Formula; Symmetry; System; Theory; Volume [Å³/atom]; measured
ordered Hf2AuAl0.5In0.5; P4/mmm, #123; 1/1 SL; PBEsol; 18.9; -
MgZnSbN3; Cm, #8; 2/2 SL; PET-OMat-S (machine-learned potential); 13.7; -
CuInSeS; Pm; 2 + 2 superlattice; PET-MAD-S 1.6 (machine-learned potential); 22.8; -
1T-niobium ditelluride; -; -; rev-vdW-DF2; 26.5; NbTe2 (C2/m): volume = 26.20 Å³/atom (diffraction)